crystal	symmetry	system	experimental value	theory	remark	result
UCu₄Si₂	Cmmm, #65	-	-	r2SCAN	-	particle elongation (Gibbs–Wulff construction) 1; flatness of the equilibrium crystal habit 1.15; relative area of the most exposed facet family in the Wulff construction 25 %; Wulff-shape surface energy Σγ_hkl A_hkl/ΣA_hkl 1.553 J/m^2; E_f of a 5 nm nanoparticle -0.094 eV atom⁻¹; sphericity of the equilibrium crystal shape 0.95
Nb₄GaC₂(10-11) surface	P6₃/mmc, #194	-	-	r2SCAN	-	surface formation energy 2.48 J/m^2
Er₂Ti₂O₇	Fd-3m, #227	-	-	HSE06 with spin-orbit coupling where it matters, at 300 K	without spin-orbit coupling	electron density-of-states effective mass (HSE06) 1.63 m_e
Ba2YGaTe5	Cmc21	-	band gap 1.08 eV (powder, diffuse reflectance)	an optimally tuned hybrid with spin-orbit coupling	-	calculated bandgap energy 1.29 eV
Sc2O2Te	I4/mmm	-	-	r2SCAN	-	incompressibility 98 GPa
Ti₄AlC₃	P6₃/mmc, #194	substrate: Cu(111)	-	r2SCAN	-	misfit strain for the best simple lattice match to Cu(111) 17.7 %; ε_misfit on Cu(111) (best match with symmetry retained) 5.0 %; lattice mismatch strain with Cu(111) for the best simple match that retains symmetry 17.7 %; minimum coincidence cell area A_min on Cu(111) (misfit ≤ 2%) 72 Å²
LaMg₄Ag₂	P4₂/mnm, #136	-	-	r2SCAN+rVV10	-	particle elongation (Gibbs–Wulff construction) 1.04; flatness of the equilibrium crystal habit 1; Wulff-shape surface energy Σγ_hkl A_hkl/ΣA_hkl 1.037 J/m^2; E_f of a 5 nm nanoparticle -0.012 eV atom⁻¹; sphericity of the equilibrium crystal shape 0.96
Zr₃GeN₂	P6₃/mmc, #194	neutral vacancy on the germanium sublattice	-	r2SCAN	-	ΔM_tot per vacancy 0.00 μB
ordered Sr₀.₂₅Ca₀.₇₅TiO₃	Pm, #6	oxygen self-interstitial	-	r2SCAN, against HSE06's band edges	-	donor depth below E_c 2.84 eV; acceptor ionisation energy (E_A − E_V) 2.38 eV; depth of the deepest CTL from the closest band edge 1.49 eV
La₂SiO₄Se	Pbcm, #57	-	-	r2SCAN+U ΔSCF, scaled to measurement	-	estimated lowest 4f→5d absorption energy of Ce³⁺ 3.55 eV
Sc₇CrV₈O₃₂(010) surface	C2, #5	-	-	r2SCAN	-	surface formation energy 0.44 J/m^2
ordered Hf₀.₂Ti₀.₈Se₂	P-3m1, #164	-	-	r2SCAN+rVV10	-	incompressibility 36 GPa